Computed values

r²SCAN gives B4 OZn (biaxially strained by -0.8% in the (11-20) plane) a volume of 11.8 Å³/atom. In experiments on unstrained OZn (P63mc), the volume is 11.90 Å³/atom (293 K, diffraction).
SevenNet-l3i5 (machine-learned potential) predicts that tetragonal Al₃MoTi₄ [No. 123] has a volume of 16.1 Å³/atom.
r2SCAN-L gives cubic AgMgSb [No. 216] a volume of 23.2 Å³/atom. In the lab, AgMgSb (I-4c2) shows a volume of 22.27 Å³/atom (diffraction).
SCAN+rVV10 gives cubic Ga₂PdRu [No. 225] a volume of 13.6 Å³/atom.
PET-MAD-S 1.6 (machine-learned potential) predicts that Cu2InAlS4 [I-4] has a volume of 19.7 Å³/atom.
PET-OMAD-S (machine-learned potential) gives ZrS2 [P21/c] a volume of 19.8 Å³/atom.
DFT-LDA gives cubic BiLiRuTi [No. 216] a volume of 15.4 Å³/atom.
HSE03+SOC gives rhombohedral BaCu₂Rh [No. 166] a volume of 21.9 Å³/atom.